First-principles data

We ran DFT-LDA on AlCuCl₂Br₂ [Cm, #8] (+1% [010] uniaxial strain) (remark: doubtful) and found that its hole effective mass (harmonic mean over directions) is 2.326 m_e.
We ran GGA-PBE on Al₇Co₄Ir [Pmmm, #47] (-1% biaxial strain parallel to (001)) and found that its cell length a is 4.127 angstrom, its unit-cell parameter b is 5.236 angstrom, its length of lattice vector c is 8.162 angstrom, its density is 5.808 g cm⁻³, its average nearest-neighbor distance ⟨dNN⟩ is 2.418 angstrom and its smallest first-neighbour distance of cobalt is 2.401 angstrom.
When Cu₂Ag₃Co [P4mm, #99] (under an applied pressure of 4.5 GPa) is calculated with GGA-PBE, the magnetization M is 0.25 μB per atom.
When RuFe₂Ba₅O₁₀ [I4/mmm, #139] is calculated with r2SCAN meta-GGA, the largest atomic spin magnetic moment is 3.830 μB.
When Mn₃CoFe₃ [Cm, #8] (+0.5% biaxial strain parallel to (100)) is calculated with MEAM (force field), the volume is 11.9 Å3/atom.
When TiCa₃CAs₂ [P6̄m2, #187] is calculated with GGA-PBEsol (remark: not the ground state; doubtful: it includes the strain energy of another functional's geometry), the formation energy is -0.44 eV atom⁻¹.
When ordered Si₂.₅Ge₀.₅C₂ [Imm2, #44] (-3% [010] uniaxial strain) is calculated with WC, the density of states within about 0.2 eV of the Fermi energy is 0.081 states/eV per atom.
When PbBaS₂ [R3̄m, #166] is calculated with GGA-PBEsol, the volume is 28.9 Å3/atom.
When SnZnO₂ [P4mm, #99] is calculated with vdW-DF-cx, the volume is 16.4 Å3/atom.
We ran r²SCAN+rVV10 on Tl2Ga2SeTe3 [Fmm2] (remark: doubtful: the k-points may have missed a band edge, or a crossing of bands) and found that its calculated band gap is 0.59 eV.
When Mg2STe [P3m1] (-1% biaxial strain in the (0001) plane) is calculated with HSEsol, the calculated band gap is 2.27 eV.
When sodium manganese(III) oxide [P1̄, #2] is calculated with GGA-PBE, the magnetization M is 0.00 μB per atom.
When a 2D sheet of ordered W₀.₅Mo₀.₅Se₂ (+1% equibiaxial in-plane strain) is calculated with r2SCAN meta-GGA, the hole effective mass (harmonic mean over directions) is 0.491 m_e, the elastic strain energy is 2.739 meV/atom and the average in-plane stress σ2D (+ tensile, − compressive) is 1.444 N/m.
When Al₅InN₅Sb [P3m1, #156] is calculated with GGA-PBEsol (remark: without LO-TO splitting), the ω_max(Γ) is 836 cm^-1.
We ran GW (G0W0 from PBE) on ordered Ga₀.₂₅Al₀.₇₅As [Amm2, #38] and found that its calculated band gap is 1.92 eV. Experiment gives Ga0.25Al0.75As (alloy, F-43m) a band gap of 2.0 eV (300 K, indirect, Schottky barrier photoresponse).
When As₂FeAlSe₆ [R3m, #160] is calculated with DFT-LDA, the density of states within about 0.2 eV of the Fermi energy is 0.589 states/eV per atom, the DOS spin polarization near EF is -39.11 % and the largest atomic spin magnetic moment is 2.150 μB.
We ran GGA-PBEsol on Ta₂HfC₃ [Immm, #71] (+1.5% biaxial strain parallel to (001)) and found that its longest Ta bond length in the first coordination shell is 2.278 angstrom and its lattice strain Δd/d0 of the (001) planes is -0.826 %.
When Zn₂Hg₃Pb₃Se₈ [Cmm2, #35] is calculated with GGA-PBE, the hole effective mass (harmonic mean over directions) is 0.656 m_e.
When ordered Mg₀.₅Zn₀.₅F₂ [P4̄2₁m, #113] is calculated with SevenNet-0+D3(BJ) (machine-learned potential), the frequency of the lowest Γ-point optical mode (negative values denote imaginary frequencies) is 71.10 cm^-1.
When MnP-type NiSi [Pnma] is calculated with AM05 (remark: doubtful: it includes the strain energy of another functional's geometry), the formation energy is -0.59 eV atom⁻¹. In the lab, it shows a formation enthalpy of -83.9 kJ/mol, or -0.435 eV/atom (298 K).
When Ca₂Na₄CS₂ [P4/mmm, #123] is calculated with GGA-PBE, the calculated band gap is 0.00 eV.
When ordered Sn₀.₂₅Ge₀.₇₅Te₀.₂₅Se₀.₇₅ [Pm, #6] is calculated with rVV10 (remark: without LO-TO splitting), the ω_max(Γ) is 198 cm^-1.
We ran PBE+U on FeIrSr₃O₆ [R3̄c, #167] and found that its magnetization M is 0.00 μB per atom.
We ran r2SCAN meta-GGA on ordered GeZr₀.₅Ti₀.₅O₃ [Pmm2, #25] and found that its volume is 13.3 Å3/atom.
When ordered SnS₁.₅Te₀.₅ [Ima2, #46] (sheared by +4.5% between the [100] and [001] axes) is calculated with GGA-PBE, the elastic strain energy is 2.365 meV/atom and the tangential stress is 0.624 GPa.
We ran r2SCAN meta-GGA on a 2D sheet of platinum(IV) selenide and found that its calculated minimum vertical band gap is 1.800 eV.
We ran PET-OMat-S (machine-learned potential) on GaBi₃Br₃ [Pm3̄m, #221] and found that its volume is 33.4 Å3/atom.
We ran DFT-LDA on PbGe₃ [R3m, #160] and found that its formation energy is 0.16 eV atom⁻¹.
We ran GGA-PBEsol on TlNaSb₂Se₄ [C2/m, #12] (ε = +2% along [001], all other strain components zero) and found that its frequency of the lowest Γ-point optical mode (negative values denote imaginary frequencies) is 43.40 cm^-1.
We ran GGA-PBEsol on Co₆ZrGe₃Si₃ [P6̄m2, #187] (-1% biaxial strain parallel to (0001)) and found that its volume is 12.1 Å3/atom.
We ran GGA-PBEsol on SnAl [P63/mmc] and found that its density is 4.281 g cm⁻³, its average nearest-neighbor distance ⟨dNN⟩ is 2.667 angstrom, its cell length a is 4.620 angstrom, its length of lattice vector c is 6.116 angstrom and its ⟨d⟩ from the Al site to its 4 NNs is 2.765 angstrom.
When half-Heusler hafnium nickel stannide is calculated with LAK, the volume is 19.5 Å3/atom. Measurements on it find a volume of 18.76 Å³/atom (diffraction).